DFT results

MACE-MPA-0 (machine-learned potential) gives B2C2Ca (Pnnm) (remark: without LO-TO splitting) a highest-frequency Γ mode without LO–TO splitting of 877 cm-1. TM gives AgAlMo3Nb3 (Pmm2) a volume of 16.4 Å3/atom. LDA gives Mn2N (P63/mmc) a volume of 8.3 Å3/atom. DD-r²SCANH predicts that layered perovskite O4Sr2Ti (+2.4% shear strain between [110] and [001]) has a computed bandgap energy of 4.30 eV. In the lab, unstrained O4Sr2Ti (Ruddlesden-Popper n=1 layered perovskite, tetragonal, I4/mmm) shows a band gap of 3.33 eV (powder, UV-Vis diffuse reflectance). revPBE0 predicts that fluorite-type BaBr2 (Fm-3m) has a lowest zone-centre optic mode frequency (negative when imaginary) of 82.05 cm-1. r2SCAN predicts that AgGaMg2S4 (I-42m) has a volume of 22.1 Å3/atom. HSEsol predicts that CdPbTe2 (P3m1) has a computed minimum direct band gap of 1.550 eV. PBEsol gives AsNaSn (P3m1) a volume of 27.1 Å3/atom. PBEsol gives Mg8SSeTe6 (Pm) (+2% uniaxial strain along [010], other dimensions held) a lowest zone-centre optic mode frequency (negative when imaginary) of 40.80 cm-1. PET-MAD-S 1.6 (machine-learned potential) gives Mg2PbS3 (P-3m1) (remark: without LO-TO splitting) a highest-frequency Γ mode without LO–TO splitting of 353 cm-1. HISS predicts that Ba2IrNZn (P4/mmm) (+2% uniaxial strain along [110], other dimensions held) has a computed bandgap energy of 0.00 eV. HSE06 predicts that NiCu2Al3 (Cmmm) (on the lattice of PtCu2Al3) has a DOS within ~0.2 eV of EF of 0.175 states/eV per atom. rVV10 gives 1T-NbSe2 a lowest zone-centre optic mode frequency (negative when imaginary) of 140.4 cm-1. r²SCAN+rVV10 gives ordered ZnTe0.5S0.5 (P1) (remark: doubtful: it includes the strain energy of another functional's geometry) a mixing enthalpy with respect to R-3m ZnTe and R-3m ZnS of 21.2 meV atom⁻¹. r2SCAN gives HgI3Na (C2/m) a formation energy of -0.93 eV/atom. r2SCAN gives Ba2N2H (C2/c) (-1% biaxial strain in the (001) plane) a DOS within ~0.2 eV of EF of 0.380 states/eV per atom, an E_strain of 0.553 meV atom⁻¹ and an average in-plane stress (tensile positive) of -0.539 GPa. HSE06 gives Al3Ga2Rh (Immm) a DOS within ~0.2 eV of EF of 0.248 states/eV per atom. r2SCAN predicts that Al3AsGa3P5 (P3m1) has an a-axis length of 3.878 Å, a c-axis lattice parameter of 19.16 Å, a volumetric mass density of 3.459 g/cm^3 and an average nearest-neighbor distance ⟨dNN⟩ of 2.376 Å. SevenNet-l3i5 (machine-learned potential) gives AuInLaPt (R3m) a Hill-averaged shear modulus GH of 21.14 GPa, a polycrystalline Young's modulus (Hill) of 57.80 GPa, an elastic stiffness c11 of 118.8 GPa, an elastic stiffness c12 of 82.58 GPa, an elastic stiffness c13 of 50.15 GPa and an elastic stiffness c33 of 80.38 GPa. optB86b-vdW predicts that Bi5InS2Se2Te5 (Cm) (remark: doubtful: it includes the strain energy of another functional's geometry) has a mixing enthalpy with respect to C2/m Bi6S2Se2Te5 and C2/m In6S2Se2Te5 of 2.822 meV atom⁻¹. SevenNet-0 (machine-learned potential) gives Sc2TeSe3 (P-4m2) a formation energy of -1.21 eV/atom. PBE0+SOC gives Mg2Zn2S3Te (Amm2) a K0 of 58 GPa. MACE-MPA-0 (machine-learned potential) gives In2Se2Te2Zn (C2) a volume of 32.0 Å3/atom. PET-MAD-S 1.6 (machine-learned potential) predicts that AuI2Rb3 (Immm) (remark: without LO-TO splitting) has a highest-frequency Γ mode without LO–TO splitting of 89 cm-1. PET-MAD-S 1.6 (machine-learned potential) predicts that Au2Mg3 (R-3m) (on the lattice of Au2Ag3) has a lowest zone-centre optic mode frequency (negative when imaginary) of 33.57 cm-1. HSEsol gives Mg3CdS4 (P-43m) (-1.5% uniaxial strain along [001]) a computed bandgap energy of 3.70 eV. LDA predicts that AlGaSSe (P3m1) has a volume of 22.5 Å3/atom. MS0 gives Cu2HfSi2 (I4/mmm) a computed bandgap energy of 0.00 eV. SevenNet-0+D3(BJ) (machine-learned potential) predicts that AsTa (I4_1md) (+1.5% uniaxial strain along [001]) has an E_strain of 1.376 meV atom⁻¹ and a uniaxial stress (+ tensile, − compressive) of 1.671 GPa. HSE06 predicts that Be2CdMgSe4 (I-4) has a volume of 21.7 Å3/atom. RS-DDH+SOC predicts that BrCa2I5K2 (P1) has a computed bandgap energy of 6.04 eV. PBEsol predicts that Si6TiWZr (P2) has a DOS within ~0.2 eV of EF of 0.258 states/eV per atom, a Hill-averaged shear modulus GH of 133.7 GPa, a polycrystalline Young's modulus (Hill) of 318.6 GPa, a Poisson's ratio (Hill) of 0.192, a polycrystalline longitudinal sound velocity of 7.451 km s⁻¹ and a polycrystalline transverse sound velocity of 4.603 km s⁻¹.